Computed values

When AgAlTe2 in P3m1 is calculated with MACE-MPA-0+D3(BJ) (machine-learned potential), the E_f is -0.19 eV/atom.
We ran r2SCAN on Se2Sn in Fdd2, No. 43 and found that its average high-frequency dielectric constant is 6.258 and its mean long-wavelength refractive index is 2.502. Experimentally, Se2Sn (P-3m1) has an electronic permittivity of 9.4 (along c) and a refractive index of 3.26 (at 589 nm, middle principal value).
When BeSeTeZn in P3m1, No. 156 (external pressure of 0.5 GPa) is calculated with DD-RSH-CAM, the theoretical minimum direct band gap is 2.639 eV.
When HKSe in I4mm, No. 107 is calculated with vdW-DF2, the average volume per atom is 28.2 Å³/atom.